Computed values

With Stillinger-Weber (force field), we obtain for Zn6SeTe5 (space group P-4m2) a softest optical mode frequency at q = 0 (negative if unstable) of 38.53 cm-1.
With MACE-MPA-0 (machine-learned potential), we obtain for MoTi3N2 (space group Imma) (remark: without LO-TO splitting) a highest-frequency Γ mode without LO–TO splitting of 566 cm-1.
With DFT (PBEsol), we obtain for AuNbTi (space group P4/nmm) (at p = 16 GPa) a softest optical mode frequency at q = 0 (negative if unstable) of 88.98 cm-1.
With HSE06 hybrid DFT, we obtain for Mo2GeSi3 (space group P4/mmm) an electronic DOS in a window of about ±0.4 eV centered on the Fermi energy of 0.064 states/eV per atom.
With r2SCAN meta-GGA, we obtain for TaNi2B2 (space group I4/mmm) a ρph(300 K) in the ab plane of 19.25 μΩ·cm, a phonon-limited electrical resistivity ρc at 300 K of 7.482 μΩ·cm, an electron-phonon interaction constant lambda of 0.309 and an electron mean free path λ (300 K) of 8.361 nm.
Calculations on Ga2CuAsS2 (space group I-4m2) (-1% uniaxial strain parallel to [100]) with PBEsol+D3(BJ) (remark: doubtful: the gap is so narrow that the bands may be crossed or inverted) yield a calculated energy band gap of 0.09 eV.
Calculations on ZnMgNaKP2 (space group Pmm2) with r2SCAN meta-GGA yield a highest Γ-point phonon frequency of the simulation cell of 350.0 cm-1 and an enthalpy of mixing ΔH_mix from the P4mm end members KNaMg2P2 and KNaZn2P2 of -5.688 meV per atom.
Calculations on Hf3ZrC4 (space group Pm-3m) with LDA (VWN) yield an electronic DOS in a window of about ±0.2 eV centered on the Fermi energy of 0.134 states/eV per atom.
Calculations on InRhIrZr (space group I-4m2) with r2SCAN meta-GGA yield an intrinsic resistivity at 300 K of 11.0 μΩ·cm.
With HSE06+BSE, we obtain for AlSc2YO6 (space group R3) a binding energy of the first direct exciton of 0.959 eV, an E_opt (first bright exciton) of 5.292 eV and a BSE refractive index at 589 nm of 2.048.
With vdW-DF-cx, we obtain for ThNa2As2 (space group P-3m1) a softest optical mode frequency at q = 0 (negative if unstable) of 107.8 cm-1.
With DFT (PBEsol), we obtain for BeCd2Zn3Te6 (space group P3m1) a softest optical mode frequency at q = 0 (negative if unstable) of 21.64 cm-1.
With r2SCAN meta-GGA, we obtain for Al3P2As (space group Pmn21) an atomic volume of 21.3 Å^3/atom.
With DFT-LDA, we obtain for Pb2TlKCl6 (space group R3) (remark: doubtful: it relaxed to a cell whose proportions differ from the given one's by over 8%) an atomic volume of 29.9 Å^3/atom.
With EV93, we obtain for CaClI (space group C2/m) (at p = 0.5 GPa) a calculated energy band gap of 4.54 eV.
With r2SCAN meta-GGA, we obtain for MoHfZr (space group I4mm) (with the lattice vectors of ZrNbMo) a nearest-neighbor distance averaged over all atoms of 2.796 Å and a mean distance between the hafnium site and the 13 closest atoms of 3.066 Å.
With r2SCAN meta-GGA, we obtain for Al2GaInN4 (space group I-4) (-1.5% (001) biaxial strain) an atomic volume of 11.6 Å^3/atom.
With r2SCAN meta-GGA, we obtain for Mo2MgSi2 (space group P4/mbm) an electronic DOS in a window of about ±0.2 eV centered on the Fermi energy of 0.144 states/eV per atom.
Calculations on Al4Mo (space group R-3m) with PBEsol+DMFT yield a maximum dynamically screened moment of a d shell in the paramagnetic state of 0.056 μ_B, a largest instantaneous d-shell magnetic moment of 1.764 μ_B and an effective mass enhancement of 1.061.
With HSE06 hybrid DFT, we obtain for GaAg2BSSe3 (space group P1) (-1% (001) biaxial strain) a calculated energy band gap of 2.18 eV.
With SevenNet-0 (machine-learned potential), we obtain for InSbO3 (space group R3m) (at p = 4.5 GPa) an atomic volume of 15.4 Å^3/atom.
Calculations on Al2SrP2 (space group P63/mmc) with r2SCAN meta-GGA yield an elastic Debye temperature θD of 474.1 K.
With HSE06 hybrid DFT, we obtain for CdMgSeS (space group Pmm2) (-2.25% (001) biaxial strain) a softest optical mode frequency at q = 0 (negative if unstable) of 29.54 cm-1.
Calculations on zinc blende AlAs (+2% (111) biaxial strain) with r2SCAN meta-GGA (remark: without LO-TO splitting) yield a highest-frequency Γ mode without LO–TO splitting of 352 cm-1. As measured, unstrained AlAs (zinc blende, F-43m) has a highest zone-centre phonon of 363 cm⁻¹ (Raman).